Computed values

- MgO2 (Pa-3), -1% biaxial strain in the (001) plane: PBEsol (remark: without LO-TO splitting) top zone-centre optical mode 913 1/cm
- ordered Sn1.5Si1.5Pb (P3m1), +1% biaxial strain in the (10-10) plane: PBEsol (remark: doubtful: the k-mesh, or the interpolation on it, may be too coarse; without LO-TO splitting) top zone-centre optical mode 310 1/cm
- S (P3221): LDA (remark: doubtful: it relaxed to a cell whose proportions differ from the given one's by over 8%; without LO-TO splitting) top zone-centre optical mode 499 1/cm [expt.: S (orthorhombic S8, Fddd): highest zone-centre phonon = 470 cm⁻¹ (powder, Raman)]
- ordered In0.25Ga0.75P0.75Sb0.25 (Pm): r²SCAN (remark: without LO-TO splitting) top zone-centre optical mode 346 1/cm
- AgSbS (C2/m), at 3 GPa: PET-MAD-S 1.6+D3(BJ) (machine-learned potential) (remark: without LO-TO splitting) top zone-centre optical mode 288 1/cm
- Zn3Hg2Mg2Te7 (R3m): r²SCAN (remark: without LO-TO splitting) top zone-centre optical mode 280 1/cm
- Cd3ZnSe4 (R3m): HSEsol (remark: without LO-TO splitting) top zone-centre optical mode 229 1/cm
- CuO (P42/mmc): r²SCAN (remark: without LO-TO splitting) top zone-centre optical mode 536 1/cm [expt.: CuO (monoclinic (tenorite), C2/c): highest zone-centre phonon = 625 cm⁻¹ (powder, 300 K, Raman spectroscopy)]
- GaRhRuHf (F-43m), +1.5% biaxial strain in the (001) plane: PBEsol (remark: without LO-TO splitting) top zone-centre optical mode 217 1/cm
- Nb2C (P-3m1): SevenNet-l3i5 (machine-learned potential) (remark: without LO-TO splitting) top zone-centre optical mode 614 1/cm
- ordered Rb0.5Na0.5BeP (P4mm): PBEsol (remark: without LO-TO splitting) top zone-centre optical mode 577 1/cm
- HfSn3S3Se5 (P3m1): r2SCAN+D3(BJ) (remark: without LO-TO splitting) top zone-centre optical mode 329 1/cm
- MgAgAs (P4/nmm), on the lattice of MgAgSb: r²SCAN (remark: without LO-TO splitting) top zone-centre optical mode 197 1/cm
- CoLaH6 (R-3m), -1% biaxial strain in the (0001) plane: LDA (remark: without LO-TO splitting) top zone-centre optical mode 1958 1/cm
- Na2SiSO6 (R3): r2SCAN+D3(BJ) (remark: without LO-TO splitting) top zone-centre optical mode 913 1/cm
- BAl3P3Sb (Pmm2): LDA (remark: without LO-TO splitting) top zone-centre optical mode 556 1/cm
- TlMgO6Br (P312), on the lattice of MgTlO6I: r²SCAN (remark: without LO-TO splitting) top zone-centre optical mode 598 1/cm
- NbSb4 (C2/c): PET-OMat-S (machine-learned potential) (remark: without LO-TO splitting) top zone-centre optical mode 208 1/cm
- CdI2-type HfS2, -3% uniaxial strain along [11-20]: rev-vdW-DF2 (remark: without LO-TO splitting) top zone-centre optical mode 335 1/cm [expt.: unstrained HfS2 (P-3m1): highest zone-centre phonon = 338 cm⁻¹ (Raman at room temperature)]
- Cd4SnSe5 (I-4), +3% biaxial strain in the (001) plane: r²SCAN (remark: without LO-TO splitting) top zone-centre optical mode 176 1/cm
- V2Pt3 (I4/mmm): HSE06 (remark: without LO-TO splitting) top zone-centre optical mode 313 1/cm
- LaRb3Br6 (R-3): PBEsol (remark: without LO-TO splitting) top zone-centre optical mode 160 1/cm
- MgK2SiTe4 (I-4): r²SCAN (remark: without LO-TO splitting) top zone-centre optical mode 355 1/cm
- CaRhO6Br (P312): r²SCAN (remark: without LO-TO splitting) top zone-centre optical mode 695 1/cm